First-principles data

According to HSE06, orthorhombic GaAl3P2As2 (Cmm2) has a volume of 21.7 Å³/atom.
At the HSE12 level, tetragonal TbFe2B2 (I4/mmm) shows a volume of 12.4 Å³/atom.
According to r2SCAN, orthorhombic Rb2Li2CaZnSe4 (C222) has a volume of 27.7 Å³/atom.
At the r2SCAN level, monoclinic PTaO4 (Cm) shows a volume of 13.5 Å³/atom.
According to HSE03, tetragonal Y4Ti4Ga3Ge (I4mm) (remark: doubtful) has a volume of 21.7 Å³/atom.
According to SevenNet-0 (machine-learned potential), cubic Ba2AlTaO6 (barium aluminum tantalate) (Fm-3m) has a volume of 13.1 Å³/atom.
According to HSE12s, monoclinic RbTlCuAuI4 (C2) has a volume of 42.2 Å³/atom.
At the PBEsol level, cubic Cr3W5 (Im-3m) shows a volume of 14.1 Å³/atom.
At the PET-OMAD-S (machine-learned potential) level, TaNbVN3 (Amm2) shows a volume of 9.9 Å³/atom.
In experiments on Nb3Ge (Pm-3n), the volume is 17.25 Å³/atom (diffraction). At the r2SCAN level, A15 triniobium germanide shows a volume of 17.0 Å³/atom.
At the HSE06 level, orthorhombic RuGa2 (Fddd) (+2% biaxial strain in the (100) plane) shows a volume of 14.3 Å³/atom.
At the PET-OMat-S (machine-learned potential) level, orthorhombic Ga2Al2Sb3As (Pmm2) shows a volume of 28.5 Å³/atom.
According to r2SCAN, trigonal Ba2SrCaTa2O9 (P-3m1) has a volume of 14.5 Å³/atom.
At the HSE06 level, tetragonal MoGeSi (I4mm) shows a volume of 14.0 Å³/atom.
According to r2SCAN, monoclinic Cd2HgSe3 (Cc) (+0.75% biaxial strain in the (001) plane) has a volume of 29.3 Å³/atom.
According to r2SCAN+SOC, monoclinic LaScTa2O8 (C2) (-1% biaxial strain in the (100) plane) has a volume of 12.3 Å³/atom.
Experimentally, SiO2 (P3121) has a volume of 12.58 Å³/atom (diffraction). At the non-SCC DFTB (tight binding) level, SiO2 (R32) shows a volume of 15.1 Å³/atom.
According to LDA, tetragonal In4PN2Sb (P-4m2) has a volume of 21.4 Å³/atom.
At the mBEEF level, tetragonal YCrSi (P4/nmm) (remark: not the ground state; doubtful) shows a volume of 17.9 Å³/atom.
According to HISS, tetragonal HfPdAl2 (P4/mmm) has a volume of 16.5 Å³/atom.
According to r2SCAN+D3(BJ), TaWNb2S8 (P3m1) has a volume of 19.1 Å³/atom.
According to PBEsol, monoclinic ordered La3As1.5P0.5 (Cm) has a volume of 32.0 Å³/atom.
At the r2SCAN level, Hg4SSeTe2 (P3m1) shows a volume of 31.6 Å³/atom.
According to PBEsol, rhombohedral NaBe4As3 (R-3m) has a volume of 15.8 Å³/atom.